Calculated properties

| formula | space group | functional | remark | result | experiment |
|---|---|---|---|---|---|
| rhombohedral ordered InP₀.₄As₀.₄Sb₀.₂ | R3m | GGA-PBEsol | - | polycrystalline shear modulus in the Voigt-Reuss-Hill approximation 25.63 GPa; E_Hill 66.67 GPa; C11 94.27 GPa; C12 39.36 GPa; C13 32.51 GPa; C33 104.3 GPa | - |
| monoclinic Ag₂CdSnSeS₃ | Pm | PET-OMAD-S (machine-learned potential) | - | polycrystalline shear modulus in the Voigt-Reuss-Hill approximation 10.37 GPa; E_Hill 29.18 GPa; highest zone-center phonon frequency of the computed cell 331.8 1/cm; ΔE_mix vs. Pm Ag₂CdSnS₄ and Pm Ag₂CdSnSe₄ 9.504 meV/atom; ν (Hill average) 0.406; longitudinal sound speed in the polycrystalline material 3.551 km s⁻¹ | - |
| trigonal ZrSn₂O₆ | P3̄1m | r²SCAN | - | polycrystalline shear modulus in the Voigt-Reuss-Hill approximation 101.8 GPa; E_Hill 261.4 GPa; C11 357.5 GPa; C12 161.5 GPa; C13 147.2 GPa | - |
| MgCu2SiTe4 | I-42m | optB88-vdW | - | polycrystalline shear modulus in the Voigt-Reuss-Hill approximation 19.12 GPa; E_Hill 51.11 GPa; C11 70.27 GPa; C12 46.98 GPa; C13 43.45 GPa | - |
| orthorhombic Ta₃AlC | Cmcm | PET-OMAD-S (machine-learned potential) | - | polycrystalline shear modulus in the Voigt-Reuss-Hill approximation 96.54 GPa; E_Hill 248.3 GPa; ν (Hill average) 0.286; longitudinal sound speed in the polycrystalline material 4.936 km s⁻¹; transverse sound velocity vt of the polycrystalline aggregate 2.704 km s⁻¹; Debye characteristic temperature from elastic data 366.9 K | - |
| tetragonal InAsS₄ | I4̄ | PET-OMat-S (machine-learned potential) | - | polycrystalline shear modulus in the Voigt-Reuss-Hill approximation 6.50 GPa; E_Hill 16.66 GPa; C11 22.94 GPa; C12 1.37 GPa; C13 12.70 GPa; C33 21.11 GPa | - |
| In4NP2Bi | P3m1 | PET-MAD-S 1.6 (machine-learned potential) | - | polycrystalline shear modulus in the Voigt-Reuss-Hill approximation 17.24 GPa; E_Hill 47.28 GPa; C11 84.00 GPa; C12 48.11 GPa; C13 43.78 GPa; C33 114.9 GPa | - |
| monoclinic YAgGe₂S₄ | P2/m | PET-OMat-S (machine-learned potential) | - | polycrystalline shear modulus in the Voigt-Reuss-Hill approximation 30.07 GPa; E_Hill 78.45 GPa; ν (Hill average) 0.304; longitudinal sound speed in the polycrystalline material 4.795 km s⁻¹; transverse sound velocity vt of the polycrystalline aggregate 2.542 km s⁻¹; Debye characteristic temperature from elastic data 306.7 K | - |
| tetragonal Ta₂Mo₃ | I4/mmm | EAM (force field) | - | polycrystalline shear modulus in the Voigt-Reuss-Hill approximation 94.96 GPa; E_Hill 250.2 GPa; C11 339.2 GPa; C12 172.6 GPa; C13 170.8 GPa; C33 349.7 GPa | - |
| In2Ga2Al2Sb5As | P1 | MACE-MPA-0 (machine-learned potential) | - | polycrystalline shear modulus in the Voigt-Reuss-Hill approximation 22.58 GPa; E_Hill 58.46 GPa; highest zone-center phonon frequency of the computed cell 298.6 1/cm; ΔE_mix vs. Cc InGaAlAs₃ and Cc InGaAlSb₃ 9.500 meV/atom; ν (Hill average) 0.294; hardness (Vickers, empirical estimate) 3.410 GPa | - |
| tetragonal CsCuC₂ | P4/mmm | rev-vdW-DF2 | - | polycrystalline shear modulus in the Voigt-Reuss-Hill approximation 13.02 GPa; E_Hill 33.97 GPa; C11 25.38 GPa; C12 14.88 GPa; C13 0.22 GPa | - |
| rhombohedral HgBiAs | R3m | PET-OMat-S (machine-learned potential) | doubtful: it relaxed to a cell whose proportions differ from the given one's by over 8% | polycrystalline shear modulus in the Voigt-Reuss-Hill approximation 7.09 GPa; E_Hill 18.86 GPa; C11 42.24 GPa; C12 21.10 GPa; C13 11.61 GPa; C33 16.95 GPa | - |
| cubic CaAg₂In | Fm3̄m | PET-OMAD-S (machine-learned potential) | - | polycrystalline shear modulus in the Voigt-Reuss-Hill approximation 20.26 GPa; E_Hill 54.85 GPa; C11 76.44 GPa; C12 55.34 GPa; C44 31.31 GPa; ν (Hill average) 0.353 | - |
| NbAsP | C2/m | N12 | - | polycrystalline shear modulus in the Voigt-Reuss-Hill approximation 107.4 GPa; E_Hill 263.8 GPa; ν (Hill average) 0.228; longitudinal sound speed in the polycrystalline material 6.697 km s⁻¹; transverse sound velocity vt of the polycrystalline aggregate 3.978 km s⁻¹; Debye characteristic temperature from elastic data 518.2 K | - |
| orthorhombic Ti₆HfV₂In₃ | Cmmm | PET-OMat-S (machine-learned potential) | - | polycrystalline shear modulus in the Voigt-Reuss-Hill approximation 35.24 GPa; E_Hill 94.56 GPa; ν (Hill average) 0.342; longitudinal sound speed in the polycrystalline material 4.590 km s⁻¹; transverse sound velocity vt of the polycrystalline aggregate 2.251 km s⁻¹; Debye characteristic temperature from elastic data 286.4 K | - |
| trigonal CaTlSbCl₆ | P312 | PET-OMAD-S (machine-learned potential) | - | polycrystalline shear modulus in the Voigt-Reuss-Hill approximation 5.37 GPa; E_Hill 14.48 GPa; C11 29.97 GPa; C12 19.18 GPa; C13 11.73 GPa; C33 14.42 GPa | - |
| monoclinic Cs₄HFBr₂ | P2/m | GGA-PBEsol | - | polycrystalline shear modulus in the Voigt-Reuss-Hill approximation 6.49 GPa; E_Hill 16.71 GPa; highest zone-center phonon frequency of the computed cell 529.9 1/cm; ν (Hill average) 0.288; longitudinal sound speed in the polycrystalline material 2.319 km s⁻¹; transverse sound velocity vt of the polycrystalline aggregate 1.265 km s⁻¹ | - |
| monoclinic Cs₃Rb₃H₃BrCl₂ | Cm | PET-MAD-S 1.6 (machine-learned potential) | - | polycrystalline shear modulus in the Voigt-Reuss-Hill approximation 6.98 GPa; E_Hill 17.41 GPa; highest zone-center phonon frequency of the computed cell 565.3 1/cm; ΔE_mix vs. R3m CsRbHCl and R3m CsRbHBr 1.578 meV/atom; ν (Hill average) 0.246; longitudinal sound speed in the polycrystalline material 2.563 km s⁻¹ | - |
| orthorhombic lutetium tantalate | Cmcm | GGA-PBEsol | - | polycrystalline shear modulus in the Voigt-Reuss-Hill approximation 33.75 GPa; E_Hill 86.90 GPa; ν (Hill average) 0.287; longitudinal sound speed in the polycrystalline material 3.881 km s⁻¹; transverse sound velocity vt of the polycrystalline aggregate 2.120 km s⁻¹ | - |
| monoclinic ordered SrIrZn₀.₅Cd₁.₅ | Pm | MACE-MPA-0 (machine-learned potential) | - | polycrystalline shear modulus in the Voigt-Reuss-Hill approximation 20.46 GPa; E_Hill 53.96 GPa; highest zone-center phonon frequency of the computed cell 174.6 1/cm; ΔE_mix vs. R3m SrIrZn₂ and R3m SrIrCd₂ 1.463 meV/atom; ν (Hill average) 0.319; longitudinal sound speed in the polycrystalline material 3.116 km s⁻¹ | - |
| rhombohedral ordered In₀.₈Al₀.₂P₀.₂As₀.₈ | R3m | PET-OMat-S (machine-learned potential) | - | polycrystalline shear modulus in the Voigt-Reuss-Hill approximation 28.61 GPa; E_Hill 72.75 GPa; C11 96.05 GPa; C12 34.55 GPa; C13 27.94 GPa; C33 104.8 GPa | - |
| tetragonal Ti₄RuPd | P4/mmm | HSE | - | polycrystalline shear modulus in the Voigt-Reuss-Hill approximation 89.33 GPa; E_Hill 228.1 GPa; C11 320.1 GPa; C12 98.29 GPa; C13 117.5 GPa; C33 236.8 GPa | - |
| tetragonal MgCu₂SnTe₄ | I4̄2m | PET-OMat-S (machine-learned potential) | - | polycrystalline shear modulus in the Voigt-Reuss-Hill approximation 17.05 GPa; E_Hill 45.11 GPa; C11 55.52 GPa; C12 36.36 GPa; C13 35.36 GPa; C33 57.74 GPa | - |
| tetragonal ordered KMg₀.₅Cd₀.₅P | P4̄m2 | GGA-PBEsol | - | polycrystalline shear modulus in the Voigt-Reuss-Hill approximation 21.00 GPa; E_Hill 51.91 GPa; C11 78.31 GPa; C12 10.72 GPa; C13 18.39 GPa | - |
| tetragonal ordered Ta₀.₅Nb₀.₅W₀.₅Mo₀.₅ | P4mm | PET-OMat-S (machine-learned potential) | - | polycrystalline shear modulus in the Voigt-Reuss-Hill approximation 59.72 GPa; E_Hill 164.6 GPa; C11 340.5 GPa; C12 166.2 GPa; C13 166.7 GPa; C33 342.3 GPa | Ta0.5Nb0.5W0.5Mo0.5 (alloy, Im-3m): Young's modulus 220 GPa (296 K, static compression test) |
| Cd2Zn4Se3Te3 | P3m1 | GGA-PBEsol | - | polycrystalline shear modulus in the Voigt-Reuss-Hill approximation 20.28 GPa; E_Hill 53.79 GPa; C11 81.33 GPa; C12 36.97 GPa; C13 33.61 GPa; C33 94.15 GPa | - |
| tetragonal AgCu | P4/mmm | PET-OMAD-S (machine-learned potential) | - | polycrystalline shear modulus in the Voigt-Reuss-Hill approximation 41.36 GPa; E_Hill 112.3 GPa; C11 196.0 GPa; C12 85.62 GPa; C13 119.5 GPa; C33 142.6 GPa | - |
| orthorhombic Fe₃PtNi₂ | Cmmm | MACE-MPA-0 (machine-learned potential) | - | polycrystalline shear modulus in the Voigt-Reuss-Hill approximation 75.17 GPa; E_Hill 197.9 GPa; ν (Hill average) 0.316; longitudinal sound speed in the polycrystalline material 5.099 km s⁻¹; transverse sound velocity vt of the polycrystalline aggregate 2.643 km s⁻¹; Debye characteristic temperature from elastic data 381.1 K | - |
| monoclinic In₂GaAs₂Sb | Cm | GGA-PBEsol | - | polycrystalline shear modulus in the Voigt-Reuss-Hill approximation 27.56 GPa; E_Hill 70.58 GPa; ν (Hill average) 0.281; hardness (Vickers, empirical estimate) 4.161 GPa; longitudinal sound speed in the polycrystalline material 4.016 km s⁻¹; transverse sound velocity vt of the polycrystalline aggregate 2.218 km s⁻¹ | - |
| orthorhombic TiV₂Mo₉ | Immm | PET-MAD-S 1.6 (machine-learned potential) | - | polycrystalline shear modulus in the Voigt-Reuss-Hill approximation 85.11 GPa; E_Hill 220.5 GPa; highest zone-center phonon frequency of the computed cell 273.5 1/cm; ΔE_mix vs. Fm3̄m VMo₃ and Fm3̄m TiMo₃ -2.468 meV/atom; ν (Hill average) 0.296; longitudinal sound speed in the polycrystalline material 5.648 km s⁻¹ | - |
| Zr4B2SbS | P-6m2 | SevenNet-0 (machine-learned potential) | - | polycrystalline shear modulus in the Voigt-Reuss-Hill approximation 46.36 GPa; E_Hill 123.8 GPa; C11 178.0 GPa; C12 97.64 GPa; C13 98.72 GPa; C33 180.1 GPa | - |
| FeGa2 | Fddd | SevenNet-0 (machine-learned potential) | - | polycrystalline shear modulus in the Voigt-Reuss-Hill approximation 30.75 GPa; E_Hill 84.87 GPa; highest zone-center phonon frequency of the computed cell 231.9 1/cm; ν (Hill average) 0.380; longitudinal sound speed in the polycrystalline material 4.428 km s⁻¹; transverse sound velocity vt of the polycrystalline aggregate 1.949 km s⁻¹ | - |